First-principles data

Task: estimate the r2SCAN+D3(BJ) result for Bi$_{2}$Te$_{2}$Se in Cm, #8.
Answer: average distance from Te to its 3 nearest neighbors 3.082 Å and average distance from Se to its 3 nearest neighbors 3.011 Å

Q: What does PBEsol give for Hf$_{12}$Ir$_{3}$Pt in Fm$\bar{3}$, #202?
A: The V/N is 18.7 Å^3/atom.

Q: What does PBEsol give for Pd$_{2}$Ga$_{3}$ in C2/m, #12?
A: The V/N is 16.1 Å^3/atom.

Q: What does PBEsol give for the (11$\bar{2}$0) surface of SrCuBi in P$\bar{6}$m2, #187 (film thickness 9.1 Å)?
A: The DOS near E$_{F}$ (about ±0.2 eV) is 0.208 states/eV per atom.

Q: What does r2SCAN give for Al substituting for Fe (site 1 of 2) in Fe3O4 in Amm2 (1 in 18)?
A: The DOS near E$_{F}$ (about ±0.4 eV) is 0.252 states/eV per atom, the DOS spin polarization near E$_{F}$ is -13.89 %, the net magnetic moment of the simulation cell (spin only) is 4.943 μ_B and the maximum local spin moment is 3.825 μ_B.

Experimentally, ScVO4 (I41/amd) has an optical gap of 3.49 eV (77 K, lowest band of the luminescence excitation spectrum).
Task: estimate the GW (G0W0 from PBE) result for zircon-type ScVO4 in I41/amd.
Answer: theoretical electronic band gap 4.77 eV

Experiment gives BaAl2O4 (P63) a band gap of 5.8 eV (approximate).
Task: estimate the WC result for barium aluminate in P2$_{1}$/m, #11.
Answer: theoretical electronic band gap 3.54 eV

Q: What does HSE06 give for a bismuth-for-tellurium substitution in a sheet of TeSe$_{2}$ (substitution level 1/12) (remark: doubtful: the cells may differ in a second way, such as a distortion that only some of them made, so their differences needn't come from the stated change)?
A: The EA is 4.17 eV.

Task: estimate the HSE06 result for As substituting for Si in Sc6PdSi2 in P31m (1 in 6) (remark: doubtful: the cells may differ in a second way, such as a distortion that only some of them made, so their differences needn't come from the stated change).
Answer: energy of substitution -1.46 eV

Q: What does HSE06 give for the (1 0 1) surface of MgHf$_{2}$Ir$_{3}$ in P4/mmm, #123 (film thickness 15.0 Å)?
A: The DOS near E$_{F}$ (about ±0.2 eV) is 0.264 states/eV per atom.

Q: What does PBEsol give for a neutral Ca-on-Ga antisite in CaIn6Ga in P4/mmm (32-atom cell)?
A: The DOS near E$_{F}$ (about ±0.4 eV) is 0.446 states/eV per atom.

Q: What does LDA give for the (1 0 0) surface of Pb$_{4}$SnTe$_{5}$ in I4/mmm, #139 (film thickness 6.8 Å) (remark: doubtful: it includes the strain energy of another functional's geometry)?
A: The surface energy γ is 0.56 J m-2.

Q: What does HISS give for a neutral missing scandium atom (site 2 of 2) in Sc$_{3}$Te$_{4}$ in Cmmm, #65 (28-site supercell)?
A: The DOS near E$_{F}$ (about ±0.4 eV) is 0.156 states/eV per atom.

Q: What does HSE06 give for a neutral F interstitial in BaOsBiO6 in P312 (27-atom cell)?
A: The DOS near E$_{F}$ (about ±0.4 eV) is 0.092 states/eV per atom, the DOS spin polarization near E$_{F}$ is 96.86 %, the net magnetic moment of the simulation cell (spin only) is 2 μ_B and the maximum local spin moment is 0.422 μ_B.

Q: What does DD-RSH-CAM give for a neutral molybdenum-on-mercury antisite defect in mercury(II) molybdate in C2/c, #15 (24-site supercell) (remark: doubtful)?
A: The theoretical widest DOS gap near the Fermi level E$_{F}$ is 1.270 eV.

Q: What does r2SCAN+SOC give for Al substituting for Si (next to 3 Co and 1 Ni) in TaCoNiSi3 in R3m (1 in 12)?
A: The energy of substitution is 0.50 eV.